First-principles data

According to PBE, Pb substituting for Al in In2AlSb3 (space group P3m1) (1 in 4) has a lattice constant a of 4.654 Å, a lattice constant c of 11.33 Å, a mean distance from the doped site to its 4 nearest neighbours of 3.014 Å and a change in volume per atom of 3.005 %. According to HSE06+D3(BJ), a 2D sheet of ordered Sb2Te0.5S2.5 (remark: doubtful) has an electron affinity of 4.0 eV. According to LDA, a neutral F_i center in CdZn2Te3 (space group P3m1) (calculated in a cell of 24 atoms) (remark: doubtful) has a net spin moment of the cell of 0.000 μB and a largest spin moment on one atom of 0.000 μB. According to PBE, a neutral O_i center in wurtzite ZnO (calculated in a cell of 36 atoms) has a largest shift of a host atom of 0.734 Å. According to PBEsol, a (11-20) surface slab of ordered Mg0.5Cd0.5S (~8 Å slab cut parallel to {110} of the cubic parent structure, with Se occupying the outermost S sites) has a mean distance to the nearest neighbour of 2.461 Å, a height between the outermost atoms of 6.968 Å and a distance from a replaced site to the nearest atom of the rest of the film of 2.487 Å. At the PBEsol level, a neutral Li-on-V antisite in Li2VAlO4 (space group Pmmn) (32-atom cell, from the pure elements) shows a formation energy of -2.0 eV. According to PBEsol, bcc Mo has a density of states within about 0.4 eV of the Fermi level of 0.636 states/eV per atom, a Drude plasma energy (mean over directions) of 8.812 eV and a resistivity times mean free path, ρλ (mean over directions) of 5.891 10⁻¹⁶ Ω m². As measured, Mo (Im-3m) has a plasma energy of 7.5 eV. As measured, Mo (Im-3m) has a product of resistivity and mean free path of 7.7 10⁻¹⁶ Ω m² (film, 295 K, by Fuchs' model, Fuchs-Sondheimer fit of resistivity against thickness). According to PBE+D4, ordered AlP0.4As0.6(11-20) (space group R3m) (4.0 Å thin film) has an ionization energy of 5.8 eV. According to PBE+D3(BJ), a neutral Na_i center in Na2SeO4 (space group Fddd) (supercell size: 28 atoms, reference: pure elements) (remark: doubtful: it includes the strain energy of another functional's geometry) has a formation energy of -0.1 eV. At the PBEsol level, Ge4Si3C (space group R3m) shows a volume of 19 Å³/atom. At the PBEsol level, SnPbSi4C3Ge3 (space group Cm) shows a density of states within about 0.4 eV of the Fermi level of 0.294 states/eV per atom. According to vdW-DF-cx, I substituting for S in Mo2SSe3 (space group P3m1) (1 in 4) (remark: doubtful: it includes the strain energy of another functional's geometry) has a substitution energy of 1.8 eV. According to MACE-MPA-0 (machine-learned potential), a Pt_Ag center in fcc Ag (1 out of 27) has a substitution energy of 0.0 eV. At the PBEsol level, a neutral V_Te center (3-fold site) in a sheet of Bi2Te3 (calculated in a cell of 35 atoms) shows an ionization energy of 4.9 eV. At the PBE level, a Ge_Si center in SiO2 (space group I-4) (1 out of 12) shows a substitution energy of 3.7 eV. At the PBE level, Bi substituting for Te (site 2 of 3) in Cd5HgS3Te3 (space group P3m1) (1 in 9) (remark: doubtful: the moment doesn't fit the electron count, so bands are partly filled on this k-mesh) shows a net spin moment of the cell of 0.687 μB and a largest spin moment on one atom of 0.265 μB.